Within r2SCAN+SOC, tantalum zirconium carbide (TaZr3C4) in #221 is found to have a volume of 12.5 Å³ per atom. Within PET-MAD-S 1.6+D3(BJ) (machine-learned potential), cadmium tin antimonide (CdSnSb2) in #122 (-1.2% biaxial strain in the (100) plane) is found to have a volume of 33.9 Å³ per atom. Within r2SCAN meta-GGA, Ca2ThTe2S2 in #65 is found to have a volume of 31.4 Å³ per atom. Within vdW-DF2, intermetallic Hf4ZrCu in #123 is found to have a volume of 21.9 Å³ per atom. AgC4N3 in #46 was studied in HSE06+D3, where its volume equals 16.1 Å³ per atom. Hf2CN4 in #164 was studied in DFT (PBEsol), where its volume equals 12.2 Å³ per atom. barium lanthanum copper oxide (BaLaCuO4) in #107 (+1% biaxial strain in the (001) plane) was studied in HSE06 hybrid DFT (remark: doubtful: it relaxed to a cell whose proportions differ from the given one's by over 8%), where its volume equals 14.2 Å³ per atom. Within PET-MAD-S 1.6 (machine-learned potential), InAl2N3 in I-4m2 (+1.5% uniaxial strain along [110]) is found to have a volume of 12.0 Å³ per atom. TiSi5Mo2Ru4 in #139 was studied in HSE06 hybrid DFT, where its volume equals 13.0 Å³ per atom. Ba2Cd2Au4ZnAg in #21 was studied in r2SCAN meta-GGA, where its volume equals 24.7 Å³ per atom. intermetallic Mg2ScAg3 in #123 was studied in r2SCAN meta-GGA, where its volume equals 18.7 Å³ per atom. intermetallic AuAg3 in #187 was studied in PET-OMat-S (machine-learned potential), where its volume equals 17.9 Å³ per atom. sodium vanadium iodide (NaVI3) in #194 was studied in B3LYP (remark: not the ground state), where its volume equals 40.8 Å³ per atom. Within r2SCAN+D3(BJ), NbGeSe in #129 (remark: doubtful: the cells may differ in a second way, such as a distortion that only some of them made, so their differences needn't come from the stated change) is found to have a volume of 17.6 Å³ per atom. Within r2SCAN meta-GGA, indium gallium aluminum arsenide (In3Ga2Al2As7) in #160 is found to have a volume of 25.2 Å³ per atom. KH2N in #11 was studied in DFT (PBEsol), where its volume equals 12.7 Å³ per atom. As measured, KH2N (P21/m) has a volume of 13.86 Å³/atom (diffraction).